DFT results

According to LAK, HfTiNb2N4 (P2/m, monoclinic) (+1% [001] uniaxial strain) has a cell volume per atom of 11 Å3/atom.
At the GFN1-xTB (tight binding) level, SiC (Pmm2, orthorhombic) (+4.5% biaxial strain in (100), no Poisson relaxation) shows a DOS near EF (about ±0.4 eV) of 0.292 states/eV per atom, an E_strained − E_unstrained of 50.17 meV/atom and an average in-plane stress (tensile positive) of 13.22 GPa.
At the DFT-PBEsol level, LiCO2 (P21/c) shows a hole effective mass mh* harmonically averaged over directions of 1.756 m₀.
At the DFT-PBEsol level, AlPO4 (I-4, tetragonal) shows an elastic tensor component C33 of 60.04 GPa, an elastic tensor component C44 of 15.51 GPa, a longitudinal sound velocity vl (polycrystalline) of 4.686 km s⁻¹, an isotropic aggregate VS of 3.148 km s⁻¹ and an elastic-constant Debye temperature TD of 408.2 K. When AlPO4 (α-quartz type, P3121) is measured, the longitudinal speed of sound is 5.29 km/s (298 K, Hill average from single-crystal constants, ultrasonic pulse), the transverse speed of sound is 3.55 km/s (298 K, Hill average from single-crystal constants, ultrasonic pulse) and the Debye temperature is 492.5 K (298 K, from elastic constants, ultrasonic pulse).
At the PET-OMAD-S (machine-learned potential) level, Sc3Al2InN6 (P1, triclinic) (chemically ordered, P1) shows a cell volume per atom of 11 Å3/atom.
At the DFT-r2SCAN level, Ba2Y2Fe4O11 (Cmmm) shows a theoretical lowest unoccupied minus highest occupied band energy on the Brillouin-zone sampling grid (can exceed the band gap, 0 if smaller than 0.1 eV) of 0.00 eV.
At the DFT-PBEsol level, a sheet of PtAsF (+3% uniaxial strain in its plane, at right angles to a shortest lattice vector) (remark: without LO-TO splitting) shows a maximum zone-center phonon frequency (no LO-TO splitting) of 338 cm^-1.
At the SevenNet-l3i5 (machine-learned potential) level, Pt2GeSi (Pmn2_1, orthorhombic) (ε_biax = -1% in the (010) plane) shows an E_strained − E_unstrained of 1.127 meV/atom and an average in-plane stress (tensile positive) of -1.045 GPa.
At the GFN1-xTB (tight binding) level, SiSn (Cm, monoclinic) shows a cell volume per atom of 27 Å3/atom.
According to GLLB-SC, β-NbNO (+3% [001] uniaxial strain) has a theoretical energy band gap of 3.1 eV. Experimentally, NbNO (P21/c) has an optical gap of 2.1 eV (at an unstated temperature, on a film).
According to DFT-PBE, ZrN (P-6m2, hexagonal) (using the NbN cell parameters) has an average nearest-neighbour interatomic distance of 2.231 Å and a mean bond length between the Zr site and its 6 nearest neighbours of 2.231 Å.
According to DFT-HSE06, Sc4InGaN6 (Pm) has a theoretical energy band gap of 2.2 eV.
At the DFT (LDA) level, h-BN (ε_biax = +3% in the (0001) plane) shows an E_strained − E_unstrained of 50.84 meV/atom and an average in-plane stress (tensile positive) of 28.78 GPa.
According to DFT-PBEsol, MgO (Fm-3m, cubic) (ε_biax = +2.4% in the (001) plane) (remark: without LO-TO splitting) has a maximum zone-center phonon frequency (no LO-TO splitting) of 440 cm^-1. Experimentally, unstrained MgO (rocksalt, Fm-3m) has a highest zone-centre phonon of 396 cm⁻¹ (single crystal, 300 K, infrared spectroscopic ellipsometry).
According to DFT (LDA), Cs4TiGeCl12 (R-3m, rhombohedral) (remark: doubtful: it includes the strain energy of another functional's geometry) has a formation enthalpy of -1.9 eV per atom.
According to DFT-PBE, Ba3HfSn2O9 (Pmmm, orthorhombic) (using the Ba3HfTi2O9 cell parameters) has a conduction-band effective mass of 0.27 m₀.